Computed values

## NaCl-type CaSe
r2SCAN results
formation energy per atom: -2.33 eV per atom
lab value: formation enthalpy = -368.4 kJ/mol, or -1.909 eV/atom

## CrO₂ [Pbcn]
r²SCAN+U results
formation energy per atom: -2.04 eV per atom
lab value: CrO2 (P42/mnm): formation enthalpy = -2.012 eV/atom (298 K)

## YTaFe₂Ru₂Sn₂ [P4̄m2]
r2SCAN results
formation energy per atom: -0.17 eV per atom

## orthorhombic CuSe₂
vdW-DF-cx results
formation energy per atom: -0.10 eV per atom
lab value: formation enthalpy = -39.31 kJ/mol, or -0.1358 eV/atom (powder, 298.15 K, EMF)

## Sc₆Fe₁₆Ga₇Ge [Fm3̄m]
r2SCAN results
formation energy per atom: -0.22 eV per atom

## InSb₄Te₇ [P3̄m1]
r²SCAN+rVV10 results
formation energy per atom: -0.17 eV per atom

## CdS [R3m]
r2SCAN results
formation energy per atom: -0.81 eV per atom
lab value: CdS (hexagonal, P63mc): formation enthalpy = -0.839 eV/atom

## LiNiCrF6 [P42nm]
r²SCAN+U results
formation energy per atom: -2.85 eV per atom